Calculated properties

Compound; Space group; Case; Theory; Result; experiment
YGa₅AlN₇; R3m; -; SevenNet-l3i5 (machine-learned potential); frequency of the lowest Γ-point optical mode (negative values denote imaginary frequencies) -43.79 cm⁻¹; -
Ti₃Co₄Al; P4/mmm; -; EAM (force field); frequency of the lowest Γ-point optical mode (negative values denote imaginary frequencies) -27.91 cm⁻¹; -
Pb₄SnSeTe₄; I4/mmm; -; PBEsol; "frequency of the lowest Γ-point optical mode (negative values denote imaginary frequencies) -74.64 cm⁻¹; E_onset (α = 10 μm⁻¹) 1.028 eV; reflectance at 589 nm 70.00 %; index of refraction at 589 nm 4.974; 589 nm extinction coefficient 5.536; index of refraction at 193 nm 1.363"; -
Y2Ga4AlInN8; Amm2; -; PET-OMat-S (machine-learned potential); frequency of the lowest Γ-point optical mode (negative values denote imaginary frequencies) 101.4 cm⁻¹; -
PbSb2O6; P-31m; -0.75% uniaxial strain along [1-100]; PBEsol; "frequency of the lowest Γ-point optical mode (negative values denote imaginary frequencies) 75.72 cm⁻¹; average ε∞ 4.502; static refractive index n(0) averaged over directions 2.122"; unstrained PbSb2O6 (P-31m): refractive index 1.92 (at 589 nm, along c, immersion in Cargille liquids)
Ni₅SnP; P4/mmm; -; SevenNet-l3i5 (machine-learned potential); frequency of the lowest Γ-point optical mode (negative values denote imaginary frequencies) 120.8 cm⁻¹; -
C₈O₄Te₂; Pnnm; -; rVV10; frequency of the lowest Γ-point optical mode (negative values denote imaginary frequencies) 20.07 cm⁻¹; -
InCuAl₂O₄; P6̄m2; -1.5% [112̄0] uniaxial strain; r2SCAN; frequency of the lowest Γ-point optical mode (negative values denote imaginary frequencies) 60.82 cm⁻¹; -